Simulation summary

- alpha-SnO (P4/nmm), started as Cmce: DFT-LDA elastic modulus C33 44.17 GPa, elastic modulus C44 29.99 GPa, ΔE relative to P4/nmm 0.040 meV/atom
- CuPt-ordered Ga2PAs (#160), on the lattice of Al2PAs: DFT (PBEsol) elastic modulus C33 152.6 GPa, elastic modulus C44 42.02 GPa, polycrystalline Poisson's ratio ν (Hill average) 0.231, longitudinal acoustic velocity (polycrystalline average) 5.368 km s⁻¹, polycrystalline transverse sound velocity 3.173 km s⁻¹, θ_D from the mean sound velocity 375.5 K
- InY3N4 (#166): DFT (r2SCAN) elastic modulus C33 328.5 GPa, elastic modulus C44 91.66 GPa, polycrystalline Poisson's ratio ν (Hill average) 0.248, longitudinal acoustic velocity (polycrystalline average) 6.952 km s⁻¹, polycrystalline transverse sound velocity 4.024 km s⁻¹, θ_D from the mean sound velocity 550.0 K
- lithium bismuthate (LiBiO3) (#167): DFT (PBEsol) elastic modulus C33 167.9 GPa, elastic modulus C44 79.65 GPa, polycrystalline Poisson's ratio ν (Hill average) 0.264, longitudinal acoustic velocity (polycrystalline average) 5.253 km s⁻¹, polycrystalline transverse sound velocity 2.976 km s⁻¹, θ_D from the mean sound velocity 430.9 K
- defect chalcopyrite CdIn2Te4 (I-4): vdW-DF-cx elastic modulus C33 34.56 GPa, elastic modulus C44 17.69 GPa, polycrystalline Poisson's ratio ν (Hill average) 0.293, longitudinal acoustic velocity (polycrystalline average) 2.752 km s⁻¹, polycrystalline transverse sound velocity 1.489 km s⁻¹, θ_D from the mean sound velocity 151.8 K
- HgAg2 (#191): PBE+D3(BJ) elastic modulus C33 178.1 GPa, elastic modulus C44 4.35 GPa, polycrystalline Poisson's ratio ν (Hill average) 0.420
- InGaAl2Sb4 (P-4m2): DFT (PBE) elastic modulus C33 68.97 GPa, elastic modulus C44 32.83 GPa
- 1T-hafnium diselenide (#164): optB88-vdW elastic modulus C33 37.70 GPa, elastic modulus C44 9.75 GPa, polycrystalline Poisson's ratio ν (Hill average) 0.232
- AlGaAs2 (#156): DFT-LDA elastic modulus C33 158.9 GPa, elastic modulus C44 33.30 GPa, polycrystalline Poisson's ratio ν (Hill average) 0.269, calculated Vickers hardness (empirical relation) 6.259 GPa, longitudinal acoustic velocity (polycrystalline average) 5.354 km s⁻¹, polycrystalline transverse sound velocity 3.009 km s⁻¹
- NbTaNa2O6 (#123): DFT (PBE) elastic modulus C33 422.2 GPa, elastic modulus C44 76.89 GPa, polycrystalline Poisson's ratio ν (Hill average) 0.260, longitudinal acoustic velocity (polycrystalline average) 7.780 km s⁻¹, polycrystalline transverse sound velocity 4.433 km s⁻¹, θ_D from the mean sound velocity 630.6 K
- Al2PBr (R3m), on the lattice of Ga2PBr: PBE+D3(BJ) elastic modulus C33 26.84 GPa, elastic modulus C44 4.94 GPa, polycrystalline Poisson's ratio ν (Hill average) 0.289
- InScN2 (#123): DFT-LDA elastic modulus C33 337.1 GPa, elastic modulus C44 132.8 GPa
- GaAl5P6 (#157), on the lattice of Al5GaAs6: DFT (PBE) elastic modulus C33 118.4 GPa, elastic modulus C44 37.16 GPa, polycrystalline Poisson's ratio ν (Hill average) 0.149, longitudinal acoustic velocity (polycrystalline average) 6.718 km s⁻¹, polycrystalline transverse sound velocity 4.314 km s⁻¹, θ_D from the mean sound velocity 492.3 K
- TaInO2 (P-6m2): DFT (PBE) elastic modulus C33 194.1 GPa, elastic modulus C44 22.38 GPa, free-carrier plasma energy averaged over all directions 4.506 eV, in-plane Drude plasma frequency 5.426 eV, c-axis Drude plasma frequency 1.418 eV, ρ × λ (directional average) 15.82 10⁻¹⁶ Ω m²
- MoSi4C5 (#156): GFN1-xTB (tight binding) elastic modulus C33 337.8 GPa, elastic modulus C44 84.11 GPa
- InPS4 (I-4): DFT (PBE) elastic modulus C33 28.26 GPa, elastic modulus C44 15.28 GPa, polycrystalline Poisson's ratio ν (Hill average) 0.228, longitudinal acoustic velocity (polycrystalline average) 3.256 km s⁻¹, polycrystalline transverse sound velocity 1.934 km s⁻¹, θ_D from the mean sound velocity 214.7 K [experimental value: C33 40.56 GPa (Brillouin scattering), C44 22.8 GPa (Brillouin scattering)]